{"formula": "orthorhombic Ta4VPd", "sg": "Amm2", "case": "uniaxial [100] strain of +3%", "xc": "LDA", "calculated E_gap [eV]": 0.00}
{"formula": "tetragonal Hf4NbC4", "sg": "I4/m", "case": "biaxially strained by -3% in the (001) plane", "xc": "OFR2", "calculated E_gap [eV]": 0.00}
{"formula": "orthorhombic LiTlO", "sg": "Pmmn", "xc": "r²SCAN", "calculated E_gap [eV]": 1.04}
{"formula": "monoclinic W6Si3C2N", "sg": "P2", "case": "biaxially strained by +0.5% in the (001) plane", "xc": "SCAN", "calculated E_gap [eV]": 0.00}
{"formula": "Cs2SnCl6", "sg": "I4/mmm", "case": "started as P4/mnc", "xc": "HSE06@PBE", "calculated E_gap [eV]": 4.03, "observed": "Cs2SnCl6 (Fm-3m): optical gap 4.53 eV (powder, diffuse reflectance)"}
{"formula": "orthorhombic HfWTi2Si4", "sg": "Pmm2", "case": "at 12 GPa", "xc": "PBEsol+SOC", "calculated E_gap [eV]": 0.00}
{"formula": "triclinic C11H17NS3", "sg": "P1", "xc": "GW (G₀W₀@r²SCAN)", "calculated E_gap [eV]": 5.80}
{"formula": "Pd3Se4", "sg": "Fd-3m", "xc": "HSE", "calculated E_gap [eV]": 0.00}
{"formula": "monoclinic C6H4O4", "sg": "P2_1/c", "xc": "M08-HX", "calculated E_gap [eV]": 5.98}
{"formula": "tetragonal Nb3Al2", "sg": "P4/mbm", "case": "at 20 GPa", "xc": "vdW-DF-C09", "calculated E_gap [eV]": 0.00}
{"formula": "rhombohedral Mg7S2Se2Te3", "sg": "R3m", "case": "biaxially strained by -2.25% in the (11-20) plane", "xc": "r²SCAN", "calculated E_gap [eV]": 2.05}
{"formula": "monoclinic YAlCl6", "sg": "C2", "case": "biaxially strained by +1% in the (001) plane", "xc": "B3LYP", "calculated E_gap [eV]": 6.19}
{"formula": "tetragonal Sr2CdH6", "sg": "I4/mmm", "case": "same cell size and shape as Ba2CdH6", "xc": "HSE", "calculated E_gap [eV]": 1.86}
{"formula": "monoclinic PdNb2Se6", "sg": "C2/m", "case": "+1.5% biaxial strain parallel to (100), zero out-of-plane strain", "xc": "rev-vdW-DF2", "calculated E_gap [eV]": 0.00}
{"formula": "rhombohedral KSn2As2", "sg": "R-3m", "xc": "revTPSS", "calculated E_gap [eV]": 0.00}
{"formula": "YRu3AlSn", "sg": "P6/mmm", "xc": "HISS", "calculated E_gap [eV]": 0.00}
{"formula": "hexagonal HgP2", "sg": "P6_3/mmc", "case": "biaxially strained by +3% in the (0001) plane", "xc": "r²SCAN+D3(BJ)", "calculated E_gap [eV]": 0.23}
{"formula": "T′-type La3Ni2O6", "case": "+2.4% biaxial strain parallel to (001), zero out-of-plane strain", "xc": "PBEsol+DMFT", "calculated E_gap [eV]": 0.00}
{"formula": "monoclinic Mg3CdHf4Ni6", "sg": "Pm", "xc": "rVV10", "calculated E_gap [eV]": 0.00}
{"formula": "MgBe2S3", "sg": "Cc", "xc": "optB86b-vdW", "calculated E_gap [eV]": 3.14}
{"formula": "SiSn", "sg": "P-3m1", "case": "+1% uniaxial strain along [11-20]", "xc": "HSE", "remark": "doubtful", "calculated E_gap [eV]": 0.79}
{"formula": "tetragonal Pb4MnSe2Te3", "sg": "I4mm", "xc": "HSE", "remark": "not the ground state", "calculated E_gap [eV]": 0.83}
{"formula": "La3NbO7", "sg": "Cmcm", "xc": "HSE", "calculated E_gap [eV]": 4.47, "observed": "La3NbO7 (phase not stated): band gap 3.9 eV (powder)"}
{"formula": "BaTiSe3", "sg": "P63/mmc", "case": "+2% uniaxial strain along [0001], other dimensions held", "xc": "vdW-DF-cx", "calculated E_gap [eV]": 0.00, "observed": "unstrained BaTiSe3 (P63/mmc): band gap 0.2 eV (polarised FTIR transmission)"}
{"formula": "cubic Ni8N", "sg": "Fm-3m", "case": "uniaxial [001] strain of +1.5%", "xc": "HSE", "calculated E_gap [eV]": 0.00}
{"formula": "C4H7I2NS2", "sg": "Cc", "case": "+2.4% uniaxial strain along [010], other dimensions held", "xc": "DSH+SOC", "calculated E_gap [eV]": 4.09}
{"formula": "cubic Ba4AsTe3", "sg": "Pm-3m", "xc": "r²SCAN", "calculated E_gap [eV]": 0.00}
{"formula": "In2GaBNP3", "sg": "P1", "case": "+2% biaxial strain in the (010) plane", "xc": "GLLB-SC", "calculated E_gap [eV]": 0.55}
{"formula": "tetragonal Cs2CuBiCl6", "sg": "I4/mmm", "case": "same cell size and shape as Cs2CuAuCl6", "xc": "GGA-PBEsol", "remark": "doubtful", "calculated E_gap [eV]": 0.70}
{"formula": "C4H12P10S8", "sg": "P-1", "case": "at 2 GPa", "xc": "r²SCAN+D3(BJ)", "calculated E_gap [eV]": 0.62}
{"formula": "orthorhombic HfZrLiCuSn4", "sg": "Pmm2", "xc": "optB86b-vdW", "calculated E_gap [eV]": 0.00}
{"formula": "trigonal InGaN2", "sg": "P-3m1", "case": "same cell size and shape as InAlN2", "xc": "HSE", "calculated E_gap [eV]": 1.67, "observed": "In0.5Ga0.5N (alloy, wurtzite, P63mc): band gap 1.75 eV (film, 295 K, optical absorption)"}